DFT results

monoclinic TaAg₂₄Sb₇S₃₂ in Cm, monoclinic / r2SCANh / volume: 24.1 Å^3/atom
tetragonal W₅Ge₃ in I4/mcm, tetragonal / r2SCAN meta-GGA / volumetric mass density: 15.62 g/cm³ / decomposition energy ΔEd (compound minus competing phases): 225 meV atom⁻¹ / E_coh: 6.21 eV per atom / electronic density of states at the Fermi level N(EF): 0.50 per eV per atom
corundum-type In₂O₃ in R-3c, rhombohedral / DD-RSH-CAM with spin-orbit coupling / computed band gap: 3.70 eV; vs observed: optical gap 3.08 eV (rhombohedral (corundum-type), from the matched diffraction card and hexagonal indexing, powder, UV-visible absorption)
rhombohedral SnLiBr₃ in R3c, rhombohedral / r2SCAN+rVV10 / bulk modulus K: 16 GPa
tetragonal BeZn₃Te₄ in I-42m, tetragonal, (110) surface plane, against: water / HSE06, as a correction to r2SCAN+rVV10 / ionisation energy calculated with HSE06: 5.64 eV / electron affinity χ calculated with HSE06: 2.85 eV
monoclinic SiTeS in P2₁/c, monoclinic / r2SCAN+rVV10 / volumetric mass density: 3.57 g/cm³ / decomposition energy ΔEd (compound minus competing phases): 28 meV atom⁻¹ / E_coh: 3.86 eV per atom
orthorhombic ZnLiCl₃ in Cmc2₁, orthorhombic / the RPA on parting layers (on PBEsol's orbitals, with r2SCAN+rVV10's spacing and relaxation) / exfoliation energy per unit area at the RPA level: 9.2 meV/Å^2
monoclinic InAgSeS in Cc, monoclinic, neutral silver vacancy, Ag-rich / r2SCAN+rVV10 / ΔEf: 0.83 eV
orthorhombic Zn₂Mg₅La in Immm, orthorhombic, (121) surface plane / r2SCAN meta-GGA / E_surf: 0.89 J/m2
BaLa2O2 in P-3m1 / r2SCAN meta-GGA / net spin moment: 0.00 μB/atom
orthorhombic CuPd₆Fe₂ in Fmmm, orthorhombic, (010) surface plane / r2SCAN meta-GGA / E_surf: 1.50 J/m2
cubic Fe₅La₃O₁₂ in Ia-3d, cubic, (110) surface plane, on: anion / r2SCAN+U / H adsorption energy at an anion site: -1.52 eV